| Crystal | Space group | Case | measured | Theory | Result |
|---|---|---|---|---|---|
| B8 beryllium selenide | - | - | - | GFN1-xTB (tight binding) | G_H 42.19 GPa; VRH Young's modulus 110.9 GPa; energy relative to zinc blende 777.1 meV per atom; Poisson's ratio ν_H in the Hill approximation 0.315 |
| Al2GaN3 | P3m1 | - | - | MACE-MPA-0 (machine-learned potential) | G_H 106.9 GPa; VRH Young's modulus 266.1 GPa; C11 334.0 GPa; C12 120.2 GPa; C13 76.94 GPa; C33 347.4 GPa |
| HfTiN | Pmn21 | - | - | PET-OMat-S (machine-learned potential) | G_H 109.9 GPa; VRH Young's modulus 276.2 GPa; Poisson's ratio ν_H in the Hill approximation 0.257; isotropic aggregate V_P 5.947 km s⁻¹; transverse sound velocity v_t of the polycrystalline aggregate 3.402 km s⁻¹; Debye temperature from elastic constants 466.8 K |
| LiNbS₂ | P3̄m1, #164 | - | - | SevenNet-0 (machine-learned potential) | G_H 30.09 GPa; VRH Young's modulus 78.24 GPa; ω_max(Γ) of the simulation cell 381.1 cm⁻¹; relative energy E_rel (reference: P63/mmc ordering) 286.2 meV per atom; Poisson's ratio ν_H in the Hill approximation 0.300; isotropic aggregate V_P 4.960 km s⁻¹ |
| Cd2STe | P3m1 | - | - | PET-OMAD-S (machine-learned potential) | G_H 11.96 GPa; VRH Young's modulus 33.10 GPa; C11 65.65 GPa; C12 39.42 GPa; C13 34.32 GPa; C33 79.65 GPa |
| GaAl₅N₆ | Pm, #6 | - | - | GGA-PBEsol | G_H 117.0 GPa; VRH Young's modulus 293.6 GPa; Poisson's ratio ν_H in the Hill approximation 0.255; estimated Vickers hardness (empirical correlation) 17.66 GPa; isotropic aggregate V_P 9.730 km s⁻¹ |
| Sc2GaAlO6 | R3 | - | - | r²SCAN | G_H 94.31 GPa; VRH Young's modulus 243.8 GPa; C11 372.1 GPa; C12 179.8 GPa; C13 109.5 GPa |
| ordered In₀.₅Al₀.₅P₀.₅Sb₀.₅ | Pmm2, #25 | - | - | GGA-PBEsol | G_H 29.39 GPa; VRH Young's modulus 75.73 GPa |
| PtPdTe₂S₂ | P2/m, #10 | - | - | PET-OMat-S (machine-learned potential) | G_H 23.24 GPa; VRH Young's modulus 59.62 GPa; Poisson's ratio ν_H in the Hill approximation 0.283; isotropic aggregate V_P 3.196 km s⁻¹; transverse sound velocity v_t of the polycrystalline aggregate 1.759 km s⁻¹; Debye temperature from elastic constants 205.6 K |
| NiW | Pmm2, #25 | - | - | PET-OMat-S (machine-learned potential) | G_H 74.17 GPa; VRH Young's modulus 202.0 GPa; Poisson's ratio ν_H in the Hill approximation 0.362; isotropic aggregate V_P 4.792 km s⁻¹; transverse sound velocity v_t of the polycrystalline aggregate 2.229 km s⁻¹; Debye temperature from elastic constants 313.9 K |
| Ta7TiC8 | Pmmm | - | - | PET-OMat-S (machine-learned potential) | G_H 178.6 GPa; VRH Young's modulus 450.0 GPa; Poisson's ratio ν_H in the Hill approximation 0.260; isotropic aggregate V_P 6.465 km s⁻¹; transverse sound velocity v_t of the polycrystalline aggregate 3.683 km s⁻¹; Debye temperature from elastic constants 546.0 K |
| Ag₂ZnTiO₄ | P3̄m1, #164 | - | - | MACE-MPA-0 (machine-learned potential) | G_H 37.57 GPa; VRH Young's modulus 101.3 GPa; C11 171.9 GPa; C12 67.88 GPa; C13 68.24 GPa; C33 268.9 GPa |
| ordered Sn₀.₅Ge₀.₅ | P6₃mc, #186 | - | - | PET-MAD-S 1.6 (machine-learned potential) | G_H 27.46 GPa; VRH Young's modulus 69.87 GPa; ΔE relative to P3̄m1 -99.57 meV per atom; Poisson's ratio ν_H in the Hill approximation 0.272; estimated Vickers hardness (empirical correlation) 4.147 GPa; isotropic aggregate V_P 4.006 km s⁻¹ |
| Sn3S2Se | P-3m1 | on the lattice of Cd3S2Se | - | r²SCAN | G_H 32.47 GPa; VRH Young's modulus 88.77 GPa; C11 159.6 GPa; C12 68.52 GPa; C13 106.5 GPa; C33 119.4 GPa |
| ordered SnS₁.₂₅Se₀.₇₅ | R3m, #160 | - | - | PET-OMAD-S (machine-learned potential) | G_H 25.87 GPa; VRH Young's modulus 63.29 GPa; C11 79.99 GPa; C12 22.53 GPa; C13 15.39 GPa; C33 76.92 GPa |
| wurtzite InAs | P63mc | - | InAs (F-43m): shear modulus = 28 GPa, Young's modulus = 76 GPa (polycrystal) | r²SCAN | G_H 28.67 GPa; VRH Young's modulus 73.94 GPa; C11 100.6 GPa; C12 42.97 GPa; C13 30.74 GPa |
| disodium selenide | P6₃/mmc, #194 | external pressure of 0.5 GPa | - | MACE-MPA-0+D3(BJ) (machine-learned potential) | G_H 15.68 GPa; VRH Young's modulus 40.89 GPa; C11 66.99 GPa; C12 46.54 GPa; C13 18.95 GPa; C33 37.86 GPa |
| SrHfNi₄Si₄ | C2/m, #12 | - | - | MACE-MPA-0 (machine-learned potential) | G_H 58.47 GPa; VRH Young's modulus 151.1 GPa |
| sodium bromide | P6₃/mmc, #194 | initially P6̄2m | NaBr (Fm-3m): Young's modulus = 29 GPa; NaBr (NaCl structure, Fm-3m): longitudinal speed of sound = 3.33 km/s (polycrystal, derived from elastic constants and density, VRH average); NaBr (rock salt, Fm-3m): shear modulus = 11.57 GPa (295 K, Hill average of single-crystal elastic constants, ultrasonic pulse), Poisson's ratio = 0.254 (300 K, Hill average of single-crystal elastic constants, ultrasonic pulse), transverse speed of sound = 1.912 km/s (300 K, Hill average of single-crystal elastic constants, ultrasonic pulse) | AM05 | G_H 8.84 GPa; VRH Young's modulus 22.78 GPa; ΔE relative to the CsCl-type structure -86.69 meV per atom; Poisson's ratio ν_H in the Hill approximation 0.289; isotropic aggregate V_P 3.107 km s⁻¹; transverse sound velocity v_t of the polycrystalline aggregate 1.692 km s⁻¹ |
| wurtzite Si₀.₅Ge₀.₅ | - | - | - | GFN1-xTB (tight binding) | G_H 37.59 GPa; VRH Young's modulus 96.76 GPa; ΔE relative to P3m1 8.97 meV per atom |
| Fe₂IrPt₃Ni₂ | Pmmm, #47 | - | - | PET-OMat-S (machine-learned potential) | G_H 97.94 GPa; VRH Young's modulus 238.2 GPa; Poisson's ratio ν_H in the Hill approximation 0.216; isotropic aggregate V_P 4.186 km s⁻¹; transverse sound velocity v_t of the polycrystalline aggregate 2.519 km s⁻¹; Debye temperature from elastic constants 348.0 K |
| ordered W₀.₇₅Mo₀.₂₅Se₂ | P6̄m2, #187 | - | - | GFN1-xTB (tight binding) | G_H 34.81 GPa; VRH Young's modulus 85.29 GPa; C11 167.8 GPa; C12 24.02 GPa; C13 10.44 GPa |
| ZnIn₆GeN₈ | P3m1, #156 | - | - | GFN1-xTB (tight binding) | G_H 26.87 GPa; VRH Young's modulus 71.90 GPa; C11 112.1 GPa; C12 55.94 GPa; C13 51.63 GPa; C33 123.5 GPa |
| CuAu-ordered GaAlN2 | P-4m2 | - | - | GGA-PBE | G_H 110.8 GPa; VRH Young's modulus 276.5 GPa; C11 366.9 GPa; C12 43.21 GPa; C13 139.7 GPa |
| ordered In₀.₂₅Sc₀.₅Al₀.₂₅N | P2/m, #10 | - | - | r²SCAN | G_H 133.6 GPa; VRH Young's modulus 332.2 GPa; Poisson's ratio ν_H in the Hill approximation 0.244; isotropic aggregate V_P 8.527 km s⁻¹; transverse sound velocity v_t of the polycrystalline aggregate 4.965 km s⁻¹ |
| PdFe | R3̄m, #166 | - | - | MACE-MPA-0 (machine-learned potential) | G_H 64.13 GPa; VRH Young's modulus 170.1 GPa; C11 271.1 GPa; C12 120.7 GPa; C13 91.54 GPa; C33 323.4 GPa |
| RuO2 | Pa-3 | - | C44 = 144 GPa (Brillouin scattering) | PET-OMat-S (machine-learned potential) | G_H 141.7 GPa; VRH Young's modulus 361.2 GPa; C11 449.6 GPa; C12 176.1 GPa; C44 145.1 GPa; Poisson's ratio ν_H in the Hill approximation 0.275 |
| Cs₂ThF₆ | P6̄2m, #189 | - | - | GGA-PBEsol | G_H 17.36 GPa; VRH Young's modulus 46.03 GPa; C11 65.15 GPa; C12 35.95 GPa; C13 21.29 GPa |
| Ag3Cu9Sn4 | Pm | - | - | SevenNet-l3i5 (machine-learned potential) | G_H 17.07 GPa; VRH Young's modulus 48.41 GPa; Poisson's ratio ν_H in the Hill approximation 0.418; isotropic aggregate V_P 3.661 km s⁻¹; transverse sound velocity v_t of the polycrystalline aggregate 1.374 km s⁻¹; Debye temperature from elastic constants 185.3 K |
| ordered Si₀.₂₅Ge₀.₇₅ | P4̄m2, #115 | - | - | GFN1-xTB (tight binding) | G_H 35.74 GPa; VRH Young's modulus 92.09 GPa; C11 124.5 GPa; C12 38.90 GPa; C13 54.56 GPa; C33 107.8 GPa |
| platinum | Fm3̄m, #225 | - | shear modulus = 64.2 GPa (pure, drawn), Young's modulus = 170 GPa (fcc), C11 = 358 GPa (extrapolated to 0 K), C12 = 250.7 GPa (fcc, 298 K), C44 = 76.5 GPa (fcc), Poisson's ratio = 0.377 | PET-OMAD-S (machine-learned potential) | G_H 39.66 GPa; VRH Young's modulus 113.3 GPa; C11 296.8 GPa; C12 246.9 GPa; C44 54.07 GPa; Poisson's ratio ν_H in the Hill approximation 0.428 |
| In3P2As | P3m1 | - | - | GGA-PBE | G_H 28.16 GPa; VRH Young's modulus 72.02 GPa; C11 97.63 GPa; C12 36.90 GPa; C13 28.76 GPa; C33 104.2 GPa |